First-principles data

Crystal & Space group & Case & Functional & Remark & Result & measured \\
\hline
B-Nb2O5 & C2/c & - & PBE+D3(BJ) & - & formation energy -2.69 eV atom⁻¹ & Nb2O5 (phase not stated): formation enthalpy = -1903.3 kJ/mol \\
rock-salt RbCl & Fm-3m, No. 225 & - & r2SCAN+D3(BJ) & - & arithmetic mean of the Voigt and Reuss shear moduli 8.75 GPa; VRH-averaged elastic modulus E 22.69 GPa; elastic stiffness c11 46.38 GPa; elastic stiffness c12 4.60 GPa; elastic stiffness c44 4.44 GPa & shear modulus = 7.63 GPa, Young's modulus = 21 GPa (cubic, polycrystal, 293 K), C11 = 36.4 GPa (295 K), C12 = 6.2 GPa (single crystal, 300 K), C44 = 4.68 GPa \\
CdSnO2 & Imma & - & DFT-HSE06 & - & theoretical band gap Eg 1.31 eV & - \\
tetragonal Zn2SSe & P-4m2, No. 115 & biaxially strained by +0.75% in the (110) plane & DFT-PBE & - & lowest zone-center optical phonon frequency (negative if imaginary) 79.02 1/cm; orientationally averaged electronic relative permittivity εr,∞ 6.630; directionally averaged long-wavelength refractive index 2.575 & - \\
LaBN2 & P-1 & -1.5% biaxial strain in the (010) plane & DFT-PBEsol & doubtful & harmonic average of the effective mass of holes over crystal directions 1.464 m0 & - \\
WGeSi & Ibam & -2.4% uniaxial strain along [010] & DFT-r2SCAN & - & volume 14.0 Å³ per atom & - \\
hexagonal ScInSe3 & P63/mmc, No. 194 & - & DFT-PBE & doubtful: the gap is so narrow that the bands may be inverted & electron band mass 0.05 m0 & - \\
rhombohedral HgAsSe2 & R-3m, No. 166 & - & DFT-PBE & - & formation energy -0.03 eV atom⁻¹ & - \\
rhombohedral ZnFeLi8Ge3 & R3c, No. 161 & - & DFT-PBE & - & maximum local spin moment 2.590 μ_B & - \\
monoclinic MnCuP2O7 & P21, No. 4 & - & PBE+U & - & formation energy -2.30 eV atom⁻¹ & - \\
monoclinic SiGe & Cm, No. 8 & under biaxial strain of +3.6% in the (001) plane, other dimensions fixed & Tersoff (force field) & - & E_strained − E_unstrained 33.14 meV/atom; mean biaxial stress (tension positive) 6.405 GPa & - \\
rhombohedral AlGaO3 & R3, No. 146 & biaxially strained by +2.25% in the (0001) plane & PET-OMat-S (machine-learned potential) & - & E_strained − E_unstrained 14.19 meV/atom; mean biaxial stress (tension positive) 10.07 GPa & - \\